Computed values

Crystal  Space group  Case  Theory  Result  experiment
3C-SiC  -  (001) in-plane biaxial strain of -0.5%  DFT (PBE)  atomic volume 10 Å3/atom  unstrained SiC (F-43m): volume 10.35 Å³/atom (diffraction)
Th2Ag  I4/mcm  -  SevenNet-0 (machine-learned potential)  ΔEf -0.1 eV/atom  -
gamma-CuTi  -  under 6 GPa  EAM (force field)  atomic volume 14 Å3/atom  CuTi (P4/nmm) at ambient pressure: volume 14.22 Å³/atom (diffraction)
rhombohedral Ga2In2SSe3  #160  (0001) in-plane biaxial strain of +0.8%  PBE+D3(BJ)  strain component in the direction normal to (0001) -0.599 %  -
tetragonal InSc2YN4  #119  -  DFT (PBEsol)  length of lattice vector a 4.628 Å; unit-cell parameter c 9.241 Å; theoretical density 5.867 g/cm3; nearest-neighbor distance averaged over all atoms 2.241 Å; shortest bond length from In to its first coordination sphere 2.315 Å; d_max from In to its first coordination shell 2.421 Å  -
rhombohedral NiCo3Ge4  #146  (0001) in-plane biaxial strain of -0.8%  DFT (PBEsol)  strain component in the direction normal to (0001) 0.653 %  -
cubic TiSnBa2O6  #225  uniaxially strained by -3% along [110]  PET-MAD-S 1.6 (machine-learned potential)  atomic volume 13 Å3/atom  -
rhombohedral GaIn2YO6  #146  uniaxially strained by -1% along [1-100]  DFT (PBE)  strain energy per atom 0.658 meV/atom; uniaxial normal stress (compression negative) -1.678 GPa  -
fluorite PrO2  Fm-3m  at 4 GPa  WC  net magnetization 0.3 Bohr magnetons per atom  -
W3Zr4MoSi8  Pm  -  MACE-MPA-0 (machine-learned potential)  ΔEf -0.5 eV/atom  -
CuAu-ordered AlGaN2  -  -3% strain along the [001] axis, no transverse cell relaxation  DFT (PBEsol)  strain energy per atom 8.678 meV/atom; uniaxial normal stress (compression negative) -8.375 GPa  -
orthorhombic Ni2LuLaO6  #44  FM state  DFT (PBEsol)  length of lattice vector a 5.274 Å; unit cell dimension b 7.504 Å; unit-cell parameter c 5.335 Å; theoretical density 8.294 g/cm3; nearest-neighbor distance averaged over all atoms 1.987 Å  -